Cu2ZnSnSeTe3 (space group Cm), +3% biaxial strain in the (001) plane, other dimensions held
functional: r²SCAN+SOC
density of states within about 0.2 eV of the Fermi level: 0.064 states/eV per atom

cubic ReSSe (space group F-43m, No. 216)
functional: vdW-DF3-opt1
energy of formation: -0.58 eV/atom

cubic CdS (space group F-43m, No. 216), uniaxially strained by +1.5% along [111], zero transverse strain
functional: r²SCAN
mean distance to the nearest neighbour: 2.559 Å
shortest distance from Cd to its first shell of neighbours: 2.559 Å
longest distance from Cd to its first shell of neighbours: 2.564 Å

tetragonal ZrCo2P2 (space group I4/mmm, No. 139)
functional: HSE
lowest optical phonon at the zone centre (negative if imaginary): 151.2 cm⁻¹

monoclinic KTlPdCl3Br (space group Pm, No. 6)
functional: r²SCAN+SOC
hole mass (harmonic mean over directions): 1.705 m_e
energy of mixing from Tl2PdCl3Br and K2PdCl3Br in the Amm2 structure: 0.924 meV/atom

tetragonal Mg4PdCu (space group I422, No. 97)
functional: HSE
remark: without LO-TO splitting
top optical phonon: 259 cm-1

Ruddlesden–Popper Sr3Ti2O7
functional: r²SCAN+D3(BJ)-ATM
lowest optical phonon at the zone centre (negative if imaginary): 88.33 cm⁻¹
mean electronic relative permittivity: 4.905
long-wavelength refractive index (mean over directions): 2.215
birefringence (extraordinary less ordinary index): -0.043
lab value: electronic permittivity 4.7 (powder, infrared reflectivity fit)

SrLaPt2P2 (space group P-3m1)
functional: r²SCAN
computed band gap: 0.00 eV